1. ScGaAl2O6 [C2/c], at 600 K: r²SCAN phonon frequency at 50% of cumulative κ_lat (grain size 100 nm) 98 cm⁻¹, phonon frequency at 90% of cumulative κ_lat (grain size 100 nm) 416 cm⁻¹
2. LaYZn2As2O2 [P4mm], holes: r2SCAN + spin-orbit coupling (remark: The undoped crystal's own electrons and holes change the coefficient by 10 μV/K or more up to 10¹⁸ per cm³ at 900 K, and the second set's often at heavier doping and lower temperature too. Those values hang on the gap, and on giving electrons and holes the same relaxation time. r2SCAN usually makes a gap too narrow. HSE06 gives these bands a gap of 1.48 eV) thermopower S with 1e+18 carriers/cm³ at 600 K 617 uV/K, thermopower S with 1e+19 carriers/cm³ at 600 K 421 uV/K, thermopower S with 1e+20 carriers/cm³ at 600 K 240 uV/K, thermopower S with 1e+21 carriers/cm³ at 600 K 89 uV/K
3. Ca3In2P4 [Pnnm], T = 600 K: r²SCAN a-axis lattice thermal conductivity of a single 100 nm grain 0.59 W/(m K), grain-interior phonon thermal conductivity parallel to b at 100 nm grain size 0.64 W/(m K), intragranular κ_lat along the c axis (grain size 100 nm) 1.1 W/(m K)
4. Tb2O2S [P-3m1]: r²SCAN (remark: without LO-TO splitting) highest optical phonon frequency at Γ 468 cm⁻¹
5. YIn(PO4)2 [I-4m2]: r²SCAN average phonon frequency of the Y atoms 215 cm⁻¹, average phonon frequency of the In atoms 152 cm⁻¹, average phonon frequency of the P atoms 642 cm⁻¹, average phonon frequency of the O atoms 511 cm⁻¹
6. ordered CdSn0.5Ge0.5As2 [I-4], holes in the valence band: HSE06 + spin-orbit coupling maximum PF/τ at 300 K with a Seebeck coefficient of at least 100 μV/K in magnitude 5.2 ×10¹⁰ W/(m K² s), maximum PF/τ at 600 K with a Seebeck coefficient of at least 100 μV/K in magnitude 24 ×10¹⁰ W/(m K² s)
7. scheelite-type YVO4 [I41/a]: r²SCAN static εr 16; vs lab value: YVO4 (I41/amd): static permittivity = 11.03 (polycrystal, microwave TE01δ resonator)
8. chalcopyrite ZnSnN2 [I-42d]: HSE06 + spin-orbit coupling thermoelectric power of the undoped crystal parallel to the a axis at 900 K -449 uV/K, intrinsic Seebeck coefficient along the c axis at 900 K -445 uV/K